First-principles data

BZO (space group I4/mcm, #140) by B3LYP → calculated band-gap energy 5.21 eV [measured: BaZrO3 (cubic perovskite, Pm-3m): band gap 4.74 eV (UV-visible transmittance)]
WMo3S2Te6 (space group Imm2, #44), (010) in-plane biaxial strain of +0.5% by r²SCAN+rVV10 → calculated band-gap energy 0.55 eV
Ba2ZnBi2 (space group Ibam, #72) by HSE06 → calculated band-gap energy 0.58 eV
CoNiAlSi2 (space group Pm) by HSE06 → calculated band-gap energy 0.00 eV